SrCu₂Al₂O₆ (I4/mcm) by PBE => mean atomic volume 14.5 A^3/atom
Li₃AgCl₃Br (I4mm), uniaxial [110] strain of +2%, laterally clamped by PBE => calculated band-gap energy 2.30 eV
YRu3SnSi (P-6m2), +3.6% biaxial strain in the (0001) plane, other dimensions held by PET-OMat-S (machine-learned potential) => strain energy E_s 40.63 meV atom⁻¹, average in-plane stress (tensile positive) 9.137 GPa
InGa₃Al₂As₆ (P3m1), +0.5% (112̄0) biaxial strain by GFN1-xTB (tight binding) => strain energy E_s 0.378 meV atom⁻¹, average in-plane stress (tensile positive) 0.537 GPa
Te₃MoO₁₂ (Pmm2) by PBEsol => mean atomic volume 13.7 A^3/atom
BaAl₂ZrO₆ (P2₁/m), external pressure of 6 GPa by PBEsol => unit-cell parameter a 5.256 Å, b-axis lattice constant 9.315 Å, unit-cell edge length c 5.301 Å, theoretical density 4.845 g/cm^3, mean nearest-neighbour (NN) spacing 1.855 Å, minimum first-shell coordination distance d_min of O 1.725 Å
Ga₃Te₂S (P3m1), ordered, space group P3m1, 33% unlike pairs by WC (remark: doubtful: it includes the strain energy of another functional's geometry) => configurational energy relative to the ordered P3̄m1 structure containing 33% unlike pairs 0.072 meV atom⁻¹
SrCa2F6 (I4/mmm), -2% biaxial strain in the (001) plane by PBE => (001) out-of-plane strain 1.171 %
MnSbSe₂I (C2/m), +4.5% (001) biaxial strain by MACE-MPA-0 (machine-learned potential) => mean atomic volume 29.9 A^3/atom; vs expt.: unstrained MnSbSe2I (C2/m): volume 27.15 Å³/atom (153 K, diffraction)
Au₅HBr₄ (I4/mmm) by PBE+D3(BJ) => unit-cell parameter a 11.42 Å, theoretical density 8.127 g/cm^3, mean nearest-neighbour (NN) spacing 2.245 Å
Y₄AsO₄Cl (P2/m), ε_[010] = -0.5%, uniaxial by GLLB-SC => calculated band-gap energy 2.34 eV
LaB2C2 (P4/mbm), +2% biaxial strain in the (001) plane by PBE => density of states within about 0.2 eV of the Fermi energy 0.213 states/eV per atom, strain energy E_s 15.63 meV atom⁻¹, average in-plane stress (tensile positive) 10.54 GPa
ZnCdTa₂O₇ (Imma) by PBEsol => E_form -2.24 eV per atom
GaAl₂ (P3̄m1), -2.4% (0001) biaxial strain by BLYP (remark: doubtful: the k-mesh, or the interpolation on it, may be too coarse) => average in-plane stress (tensile positive) 0.464 GPa
W₃MoS₇Te, nanosheet by PW91 (remark: doubtful) => CBM depth below vacuum 3.76 eV
akimotoite (MgSiO₃) by PET-OMat-S (machine-learned potential) => mean atomic volume 9.1 A^3/atom; vs expt.: volume 8.75 Å³/atom (diffraction)
epsilon-W₂C by PBEsol => density of states within about 0.2 eV of the Fermi energy 0.549 states/eV per atom, Voigt–Reuss–Hill shear modulus 183.5 GPa, Young's modulus (Voigt–Reuss–Hill average) 470.1 GPa, energy relative to the Pbcn phase 15.20 meV atom⁻¹, Voigt-Reuss-Hill Poisson ratio ν_VRH 0.281, longitudinal sound speed in the polycrystalline material 5.945 km/s; vs expt.: Young's modulus 444 GPa (polycrystal, extrapolated to zero porosity from the density dependence), Poisson's ratio 0.286 (polycrystal)
ordered Mg₀.₅Zn₀.₅Se (Pmc2₁) by LDA (remark: without LO-TO splitting) => highest phonon wavenumber at q = 0 (without LO–TO splitting) 305 cm-1
rhombohedral Sb (R-3m), at 1.5 GPa by PBEsol => volume strain ε_V -3.004 %
InGaAl₂O₆ (R3), under biaxial strain of -3% in the (101̄0) plane, other dimensions fixed by PBE+D3(BJ) (remark: doubtful) => directional harmonic mean hole mass ⟨1/m_h*⟩⁻¹ 1.718 m_e
arsenopyrite FeAsS, -2% (100) biaxial strain by LDA => calculated smallest valence-to-conduction band gap at the same k-point 0.939 eV; vs expt.: unstrained FeAsS (P21/c): band gap 0.78 eV
Ba₂SnTiO₆ (P4mm) by r2SCAN => E_form -2.96 eV per atom
MnPt₆Si (P4/mmm) by RPBE (remark: not the ground state) => density of states within about 0.4 eV of the Fermi energy 0.667 states/eV per atom
YI (P-3m1) by r2SCAN+D3(BJ) => density of states within about 0.2 eV of the Fermi energy 1.454 states/eV per atom, mean Fermi velocity ⟨v_F⟩ 2.004 10⁵ m/s, Voigt–Reuss–Hill shear modulus 7.68 GPa, Young's modulus (Voigt–Reuss–Hill average) 20.84 GPa, elastic tensor component C11 46.29 GPa, elastic tensor component C12 31.08 GPa
MgMn6Ga3As3 (P-6m2), +2.4% biaxial strain in the (0001) plane by PBEsol => calculated band-gap energy 0.00 eV
ZnCdSeTe (Pmm2) by PET-OMat-S (machine-learned potential) => E_form -0.54 eV per atom
RuCoNiSi₆ (P3m1), external pressure of 15 GPa by PBE => volume strain ε_V -7.523 %
WReO₆ (Pmma), ε_[100] = +1%, uniaxial by PBEsol => maximum distance from W to its first-shell neighbors 1.916 Å, mean transverse strain ε_trans -0.345 %
Ag₂InSn (P6̄m2) by PBE => unit-cell parameter a 3.317 Å, unit-cell edge length c 9.302 Å, theoretical density 8.416 g/cm^3, mean nearest-neighbour (NN) spacing 2.991 Å
RbBiS₂ (R3̄m) by PBE => electron band mass 0.25 m_e
NiAs-type TiAs by r2SCAN => mean atomic volume 17.6 A^3/atom
Bi2P2Se3 (R-3m) by PET-MAD-S 1.6 (machine-learned potential) (remark: doubtful: it relaxed to a cell whose proportions differ from the given one's by over 8%) => mean atomic volume 25.5 A^3/atom